r2SCAN+U predicts that triclinic Mn35Sb2O40 (P-1) has a theoretical band gap of 1.62 eV.

DFT (r2SCAN) predicts that Ta3C2As2 (P-3m1) has a density of 11.72 g/cm³, an energy above competing phases of 191 meV/atom, a cohesive energy of 6.84 eV/atom and a states at Fermi level of 0.40 per eV per atom.

r2SCAN+rVV10 predicts that monoclinic NbOI3 (niobium oxide triiodide) (C2) has a shear modulus of 11 GPa and a Young's modulus of 27 GPa.

DFT (r2SCAN) predicts that the (1 0 0) surface plane of tetragonal AlSbO4 (aluminum antimonate) (P-421m) has a surface energy of 1.49 J/m2.

DFT (r2SCAN) predicts that orthorhombic Cr4B3N (Cmcm) has a net magnetic moment of 0.21 μB/atom.

r2SCAN+U gives triclinic La7Ni8HfO16(O2)8 (P1) (remark: the magnetic order is undecided) a net magnetic moment of 0.19 μB/atom.

r2SCAN+rVV10 predicts that the (01-15) rhombohedral NiSnP2S6 surface (R3) has a surface energy of 0.20 J/m2.

r2SCAN+rVV10 gives Td-molybdenum ditelluride a volume of 26.0 Å³/atom. As measured, MoTe2 (P63/mmc) has a volume of 24.96 Å³/atom (diffraction).

DFT (r2SCAN) predicts that monoclinic Zn2Ti3O8 (P21/c) has a theoretical least direct gap of 2.66 eV.

hybrid DFT (HSE06) predicts that TlBi8In2RhTa4O28 (P1) has a formation energy of -1.74 eV/atom.

hybrid DFT (HSE06) predicts that orthorhombic Nb2O5 (niobium(V) oxide) (Pmmn) has a theoretical band gap of 3.62 eV. Measurements on Nb2O5 (amorphous) find a band gap of 3.4 eV.

DFT (r2SCAN) predicts that Na3Be2ZnP3 (Cmcm) has a density of 2.52 g/cm³, an energy above competing phases of 2 meV/atom and a cohesive energy of 3.08 eV/atom.

DFT (r2SCAN) gives tetragonal ZnGeN2 (zinc germanium nitride) (I-42d) a formation energy of -0.33 eV/atom.

r2SCAN+U predicts that triclinic SrLa15Ni8O24F16 (P1) has a formation energy of -3.31 eV/atom.

r2SCAN0 gives orthorhombic ordered Ba0.5Ca0.5O (Pnma) a volume of 17.4 Å³/atom.

HSE06, as a correction to r2SCAN+rVV10 gives the (1 0 0) monoclinic HfGe2O6 surface (C2/c) (remark: about 0.7 eV less on a face of like energy) an ionisation energy by HSE06 of 9.19 eV and an electron affinity by HSE06 of 3.26 eV.

DFT (r2SCAN) gives trigonal RbSr2CmSn12O16 (P3) a volume of 18.9 Å³/atom.

DFT (r2SCAN) gives orthorhombic VW2B4 (Immm) a bulk modulus of 327 GPa.

hybrid DFT (HSE06) predicts that GdAlO3 perovskite (Pnma) has a formation energy of -3.40 eV/atom. In experiments on it, the formation enthalpy is -1785 kJ/mol (perovskite, 298 K).

r2SCAN+rVV10 gives orthorhombic CsAg2VSeS3 (Pna21) (remark: another defect is cheaper) an energy of the cheapest swap of two unlike atoms of 1.45 eV.

DFT (r2SCAN) gives SrAl2O4 (P21/m) a hole self-trapping energy of 0.76 eV and a depth of the self-trapped hole's level of 2.31 eV.

DFT (r2SCAN) gives hexagonal ScNbN2 (P63/mmc) a density of 6.38 g/cm³, an energy above competing phases of -107 meV/atom and a cohesive energy of 6.88 eV/atom.

DFT (r2SCAN) predicts that tetragonal NbMo5Si2 (P-4m2) has a volume of 14.9 Å³/atom.

r2SCAN+rVV10 gives AgGaP2S6 (Pbca) a bulk modulus of 21 GPa.

r2SCAN+U predicts that orthorhombic CoCrO4 (cobalt(II) chromate) (Cmcm) has a net magnetic moment of 0.00 μB/atom.

DFT (r2SCAN) predicts that Zr8ZnAl5 (Cmmm) has a density of 5.64 g/cm³, an energy above competing phases of -4 meV/atom, a cohesive energy of 5.12 eV/atom and a states at Fermi level of 0.51 per eV per atom.

DFT (PBEsol) gives Li2Zr3N4 (P3m1) a net magnetic moment of 0.00 μB/atom.

derived from HSE06, and from the study of doping limits (r2SCAN, against HSE06's band edges) gives triclinic ZnAl3SnP5 (P1) a span between the two doping limits of 0.93 eV.

G₀W₀@r2SCAN, before the exciton predicts that orthorhombic MgGa2SiP4 (Pmn21) has a theoretical band gap by G0W0, before the exciton of 2.45 eV.

DFT (r2SCAN) gives orthorhombic K2NaInSb2 (Ibam) a bulk modulus of 20 GPa.

DFT (r2SCAN) gives the (2 1 1) cubic Lu2AgGa surface (Fm-3m) a work function of 3.49 eV.

r2SCAN+rVV10 predicts that trigonal Zr6TaIn3C6Bi2 (P3m1) has a volume of 17.5 Å³/atom.